Computed values

Formula, experimental value, Functional, Calculated smallest direct gap [eV]
β-CuCl, CuCl (F-43m): band gap 3.4 eV, PBE+D3(BJ), 0.640